Calculated properties

| crystal | space group | case | experiment | functional | remark | result |
|---|---|---|---|---|---|---|
| Ni3AlB6O15 | R3, #146 | - | - | DFT (r2SCAN) | - | largest on-site spin moment 1.070 μ_B |
| In4PAs3 | Pmm2, #25 | -1.2% biaxial strain in the (001) plane | - | DFT (PBEsol) | - | maximum distance from As to its first-shell neighbors 2.632 Å; εzz (z normal to the (001) plane) 1.339 % |
| CsAg3O2 | P-3m1, #164 | - | - | DFT (PBE) | - | calculated E_gap 1.35 eV |
| ScHfCo4 | F-43m | - | - | WC | - | density of states within about 0.2 eV of the Fermi energy 1.103 states/eV per atom |
| FeCoMn2 | F-43m, #216 | - | - | PET-OMat-S (machine-learned potential) | - | lowest Γ-point phonon frequency excluding acoustic modes (imaginary reported as negative) 215.6 cm⁻¹ |
| Al4Te2SeS | Pm, #6 | - | - | MACE-MPA-0 (machine-learned potential) | - | Hill shear modulus 14.97 GPa; Young's modulus (Voigt–Reuss–Hill average) 38.73 GPa; isotropic Poisson ratio (VRH) 0.293; polycrystalline longitudinal sound velocity 3.893 km s⁻¹; speed of sound (shear waves, polycrystal) 2.105 km s⁻¹; elastic Debye temperature θD 227.3 K |
| β-CuCl | - | +0.8% uniaxial strain along [1-100] | unstrained CuCl (F-43m): hole mass = 2 m_e (from emission band temperature shift, exciton-electron collision emission) | r2SCAN+D3(BJ) | - | harmonic average of the effective mass of holes over crystal directions 1.151 m₀; strain-induced change in total energy 0.096 meV per atom; σ_uniaxial (tensile > 0) 0.191 GPa |
| Sr6CN2Te | P4/mmm | at 3 GPa | - | DFT (PBEsol) | - | volumetric strain -5.410 % |
| Mg2SnSiN4 | I-4, #82 | -0.75% biaxial strain in the (100) plane | - | DFT (PBE) | - | mean atomic volume 12.4 A^3/atom |
| WMoS4 | - | sheet, -1.5% uniaxial strain along a shortest lattice vector | - | DFT (PBE) | - | in-plane transverse strain 0.338 % |
| Cs2SnPbCl3Br3 | Pm, #6 | - | - | LAK | - | me* 0.25 m₀ |
| Pd6AlBi | P4/mmm, #123 | - | - | PET-MAD-S 1.6 (machine-learned potential) | - | mean atomic volume 15.9 A^3/atom |
| Hf3ZrC4 | Cmmm, #65 | +3% uniaxial strain along [100] | - | rev-vdW-DF2 | - | density of states within about 0.2 eV of the Fermi energy 0.140 states/eV per atom |
| AuBS2 | I-42d, #122 | - | - | PET-OMAD-S (machine-learned potential) | without LO-TO splitting | maximum zone-center phonon frequency (no LO-TO splitting) 619 cm⁻¹ |
| GdNi9Si4 | I4/mcm, #140 | - | - | PBE+U | - | cell length a 7.786 Å; unit-cell edge length c 11.38 Å |
| rock-salt ZrN | Fm-3m | - | Debye temperature = 515 K (B1, calorimetric, computed per mole of metal atoms, not per mole of all atoms, low-temperature specific heat), C11 = 471 GPa (rock salt), C12 = 88 GPa (rock salt), C44 = 138 GPa (rock salt) | DFT (PBEsol) | - | elastic Debye temperature θD 681.0 K; elastic stiffness c11 477.6 GPa; elastic stiffness c12 213.5 GPa; elastic stiffness c13 113.2 GPa; elastic stiffness c33 590.9 GPa; elastic stiffness c44 122.5 GPa |
| Sb2OTe2 | - | sheet | - | HSE06@PBE | - | ionization energy 5.02 eV |
| B2 AuZn | Pm-3m | - | bulk modulus = 138.4 GPa (single crystal, from measured elastic constants) | PBE+D3(BJ) | - | compression modulus 139 GPa |
| MgCd3Zn4O8 | P3m1, #156 | -0.5% uniaxial strain along [0001] | - | DFT (PBE) | doubtful: the gap is so narrow that the bands may be crossed or inverted | calculated minimum vertical band gap 0.034 eV |
| CsCdI2Br | Pmmm | +1.2% uniaxial strain along [010] | - | PET-MAD-S 1.6 (machine-learned potential) | without LO-TO splitting | maximum zone-center phonon frequency (no LO-TO splitting) 136 cm⁻¹ |
| HfZr3S8 | I-42m | - | - | MACE-MPA-0 (machine-learned potential) | - | enthalpy of formation -1.31 eV per atom |
| ScBiAl2O6 | R3 | on the lattice of ScInAl2O6 | - | DFT (PBEsol) | - | me* 0.57 m₀ |
| Ga3AlAs4 | Pmm2, #25 | +1% uniaxial strain along [100] | Ga0.75Al0.25As (alloy, F-43m): band gap = 1.81 eV (film, 300 K, direct, reflectivity) | DFT (PBE) | - | calculated minimum vertical band gap 0.704 eV |
| BePbF4 | Pnma, #62 | at 0.5 GPa | - | rev-vdW-DF2 | - | me* 0.79 m₀ |